DFT results

- CdZnO$_{2}$ (cadmium zinc oxide) (No. 115): DFT (PBEsol) calculated density 6.268 g/cm3, nearest-neighbor distance averaged over all atoms 2.036 Å, a-axis lattice constant 3.366 Å, lattice parameter c 4.905 Å, average nearest-neighbor distance at the 4-coordinate Cd site 2.189 Å
- intermetallic LiCaRuGa$_{3}$ (No. 160), (0001) in-plane biaxial strain of -0.75%: HSE06 hybrid DFT atomic volume 17.4 Å³ per atom
- Al₂In₂CaBaTe₈ (P422, #89), ε_biax = -1% in the (001) plane: DFT (PBEsol) lowest Γ-point phonon frequency excluding acoustic modes (imaginary reported as negative) 38.48 1/cm
- NbAg3 (P4/nmm): r²SCAN-L atomic volume 18.1 Å³ per atom
- zinc blende gallium(III) arsenide, +3% uniaxial strain parallel to [001]: DFT (PBEsol) elastic strain energy 5.097 meV/atom, uniaxial tensile stress (negative in compression) 2.475 GPa
- SrCu2O2 (I41/amd), +0.8% uniaxial strain along [110]: r²SCAN+D4 (remark: doubtful: the differences between the cells may be largely numerical noise or rounding) average high-frequency dielectric constant 5.581
- Sr$_{2}$AlVO$_{6}$ (strontium aluminum vanadium oxide) (No. 225): r2SCAN meta-GGA (remark: doubtful) electron effective mass m* 1.33 m_e
- cubic tantalum monocarbide, (110) in-plane biaxial strain of -0.8%: DFT (PBEsol) atomic volume 10.8 Å³ per atom [measured: unstrained TaC (Fm-3m): volume = 11.04 Å³/atom (diffraction)]
- intermetallic ScHfRuCu (No. 216): MACE-MPA-0 (machine-learned potential) Hill-averaged shear modulus G$_{H}$ 49.61 GPa, VRH Young's modulus 132.3 GPa, single-crystal elastic constant C11 196.5 GPa, single-crystal elastic constant C12 100.9 GPa, single-crystal elastic constant C44 50.87 GPa, ν (Hill average) 0.334
- BaSrF4 (P4/mmm), 1 + 1 superlattice: HLE17 (remark: doubtful) directionally averaged hole effective mass (harmonic mean) 3.832 m_e
- intermetallic TaZnAl$_{2}$ (No. 119): HISS lowest Γ-point phonon frequency excluding acoustic modes (imaginary reported as negative) 143.6 1/cm
- NbPt (P4/mmm), on the lattice of NbRh: HISS lowest Γ-point phonon frequency excluding acoustic modes (imaginary reported as negative) 174.8 1/cm
- Cs$_{2}$HgGeSe$_{4}$ (No. 121), -1.2% uniaxial strain parallel to [110]: PET-OMAD-S (machine-learned potential) elastic strain energy 0.210 meV/atom, uniaxial tensile stress (negative in compression) -0.181 GPa
- platinum monosulfide (No. 84), -4.5% uniaxial strain parallel to [110]: PET-MAD-S 1.6 (machine-learned potential) lowest Γ-point phonon frequency excluding acoustic modes (imaginary reported as negative) 85.20 1/cm
- K$_{2}$InScS$_{4}$ (potassium indium scandium sulfide) (No. 164): vdW-DF-cx calculated bandgap energy 1.94 eV
- CV$_{2}$ (No. 164), [0001], [1$\bar{1}$00] shear strain component = +5.4%: DFT (PBEsol) lowest Γ-point phonon frequency excluding acoustic modes (imaginary reported as negative) 220.5 1/cm
- BeZnS$_{2}$ (beryllium zinc sulfide) (No. 160), (0001) in-plane biaxial strain of +1.6%: r²SCAN-L atomic volume 17.4 Å³ per atom
- Cd$_{2}$Be$_{2}$SSe$_{3}$ (No. 156): rMS-RPBEl directionally averaged hole effective mass (harmonic mean) 0.431 m_e
- intermetallic W$_{4}$AlGa (No. 65): r2SCAN meta-GGA calculated density 14.87 g/cm3, nearest-neighbor distance averaged over all atoms 2.696 Å, average distance from Al to its 10 nearest neighbors 2.774 Å, average distance from Ga to its 10 nearest neighbors 2.777 Å
- Be$_{2}$SSe (No. 122), under 15 GPa: r2SCAN meta-GGA volumetric change -12.43 %
- intermetallic PtAl (No. 129): DFT-LDA DOS within ~0.4 eV of E$_{F}$ 0.278 states/eV per atom
- intermetallic Co$_{5}$NiAl$_{2}$ (No. 139): HSE06 hybrid DFT (remark: doubtful: the cell and its end members may not have kept one structure) E$_{mix}$ (ref. Ni$_{3}$Al and Co$_{3}$Al, both Pm$\bar{3}$m) 35.11 meV/atom
- Mg$_{4}$ZnS$_{3}$Se$_{2}$ (No. 160), (0001) in-plane biaxial strain of +0.5%: DFT (PBEsol) ε(0) 7.6
- α-oxygen (No. 12), under 1.5 GPa: r²SCAN+D3(BJ) (remark: without LO-TO splitting) highest phonon wavenumber at q = 0 (without LO–TO splitting) 1643 1/cm